DFT results

When Si2ON2 (Cmc21) is measured, the static permittivity is 6.17 (dielectric measurement at 1 MHz).
Task: estimate the DFT-r2SCAN result for Si2ON2 (Cmc21).
Answer: mean static permittivity 5.9, mean polar phonon 118 meV and mean phonon 76 meV

In experiments on SrHfO3 (Pnma), the static permittivity is 31 (ceramic, at 1 MHz).
Q: What does DFT-r2SCAN give for orthorhombic perovskite strontium hafnium oxide (No. 62)?
A: The mean static permittivity is 27.9, the mean polar phonon is 70 meV and the mean phonon is 37 meV.

Task: estimate the DFT-r2SCAN result for monoclinic RuSbS (No. 14).
Answer: mean static permittivity 26.8, mean polar phonon 33 meV and mean phonon 28 meV

Q: What does DFT-r2SCAN give for cubic ordered Ga0.75Al0.25N (No. 215)?
A: The mean static permittivity is 9.2, the mean polar phonon is 96 meV and the mean phonon is 56 meV.

Q: What does DFT-r2SCAN give for cubic ordered Cd0.25Zn0.75Te (No. 215)?
A: The mean static permittivity is 10.4, the mean polar phonon is 24 meV and the mean phonon is 15 meV.

Experiment gives CaSO4 (Cmcm) a static permittivity of 6.5 (anhydrite).
Q: What does DFT-r2SCAN give for anhydrite (CaSO4) (Cmcm)?
A: The mean static permittivity is 6.7, the mean polar phonon is 60 meV and the mean phonon is 60 meV.

Task: estimate the DFT-r2SCAN result for monoclinic CoAs2 (cobalt diarsenide) (No. 14) (remark: By 300 K the gap moves by over half of itself, which is too much for a theory of second order).
Answer: mean static permittivity 37.3, mean polar phonon 38 meV and mean phonon 27 meV

Task: estimate the DFT-r2SCAN result for Ga4GeSb2Se (I-42m).
Answer: mean static permittivity 17.1, mean polar phonon 25 meV and mean phonon 19 meV

When CuGaS2 (I-42d) is measured, the static permittivity is 7.6.
Task: estimate the DFT-r2SCAN result for chalcopyrite copper thiogallate (No. 122).
Answer: mean static permittivity 9.8, mean polar phonon 41 meV and mean phonon 27 meV

Task: estimate the DFT-r2SCAN result for FeSi4P4 (P1).
Answer: mean static permittivity 18.0, mean polar phonon 49 meV and mean phonon 41 meV

Q: What does DFT-r2SCAN give for monoclinic magnesium zinc telluride (MgZn2Te3) (No. 9)?
A: The mean static permittivity is 9.2, the mean polar phonon is 28 meV and the mean phonon is 17 meV.

Q: What does DFT-r2SCAN give for GaAlN2 (Pmc21)?
A: The mean static permittivity is 8.9, the mean polar phonon is 100 meV and the mean phonon is 59 meV.

Task: estimate the DFT-r2SCAN result for Mg2PN3 (Cmc21).
Answer: mean static permittivity 9.2, mean polar phonon 93 meV and mean phonon 63 meV

Experiment gives CaO (Fm-3m) a static permittivity of 11.8 (NaCl type).
Q: What does DFT-r2SCAN give for CaO (burnt lime)?
A: The mean static permittivity is 14.2, the mean polar phonon is 70 meV and the mean phonon is 36 meV.

Q: What does DFT-r2SCAN give for LiNbO2 (P63/mmc)?
A: The mean static permittivity is 14.3, the mean polar phonon is 66 meV and the mean phonon is 49 meV.

Q: What does DFT-r2SCAN give for CuCd2GaSe4 (I-42m)?
A: The mean static permittivity is 11.2, the mean polar phonon is 25 meV and the mean phonon is 17 meV.

Task: estimate the DFT-r2SCAN result for hexagonal Ba3BO3As (No. 194).
Answer: mean static permittivity 14.2, mean polar phonon 32 meV and mean phonon 39 meV

In the lab, Ca2Ta2O7 (monoclinic weberite polytype) shows a static permittivity of 22.6 (ceramic, microwave frequency, corrected for porosity).
Q: What does DFT-r2SCAN give for cubic Ca2Ta2O7 (calcium pyrotantalate) (No. 227)?
A: The mean static permittivity is 50.8, the mean polar phonon is 78 meV and the mean phonon is 43 meV.

Task: estimate the DFT-r2SCAN result for chalcopyrite zinc germanium diarsenide (No. 122).
Answer: mean static permittivity 15.1, mean polar phonon 33 meV and mean phonon 22 meV

Task: estimate the DFT-r2SCAN result for cubic TiRhBi intermetallic (No. 216).
Answer: mean static permittivity 28.9, mean polar phonon 31 meV and mean phonon 20 meV

Q: What does DFT-r2SCAN give for MgB4 (Pnma)?
A: The mean static permittivity is 22.1, the mean polar phonon is 34 meV and the mean phonon is 74 meV.

Q: What does DFT-r2SCAN give for CuMg2GaSe4 (I-42m)?
A: The mean static permittivity is 8.5, the mean polar phonon is 36 meV and the mean phonon is 21 meV.

Task: estimate the DFT-r2SCAN result for Ca4Al6O13 (I-43m).
Answer: mean static permittivity 6.3, mean polar phonon 62 meV and mean phonon 54 meV

Q: What does DFT-r2SCAN give for BeP2 (C2/c)?
A: The mean static permittivity is 9.3, the mean polar phonon is 71 meV and the mean phonon is 49 meV.